Task: estimate the HSE06 result for MgNiO2 in I41/amd.
Answer: calculated band gap 5.0 eV

Q: What does HSE06 give for AlLiSiTe4 in I-4, no. 82?
A: The calculated band gap is 2.1 eV.

Task: estimate the r2SCANh result for Sn7Ge15IrO44(PO4) in P1.
Answer: calculated band gap 2.0 eV

Q: What does r2SCAN+rVV10 give for Mg3SbN in Pm-3m, no. 221?
A: The calculated band gap is 1.2 eV.
As measured, Mg3SbN (Pm-3m) has a smallest direct gap of 1.3 eV (film, 295 K, optical absorption onset).